DFT results

* BaCaIrAgN (Imma), +1% equibiaxial strain in (001): DFT-PBEsol theoretical band gap 0.0 eV
* Sc2SeTe2 (R-3m): DFT-r2SCAN theoretical smallest direct gap 1.295 eV
* MnOsAl (P4/nmm): optB88-vdW density of states within about 0.2 eV of the Fermi level 0.890 states/eV per atom
* InAuNiSn (P3m1), +1.5% biaxial strain in the (11-20) plane: DFT-r2SCAN phonon-limited resistivity at 300 K 10 μΩ cm
* ZrPdGe (P-6m2): DFT-PBEsol lowest optical phonon at the zone centre (negative if imaginary) 101.7 cm⁻¹
* In$_3$PAs$_2$ (Pmm2): DFT-PBEsol elastic Debye temperature 251.9 K
* MoSSe (Pmn2$_1$): DFT (LDA) theoretical band gap 0.0 eV; vs measured: MoSSe (Janus 1H monolayer, P3m1): optical gap 1.75 eV (monolayer, 77 K, photoluminescence)
* Hf3In2Al (P4/mmm): DFT-PBEsol theoretical band gap 0.0 eV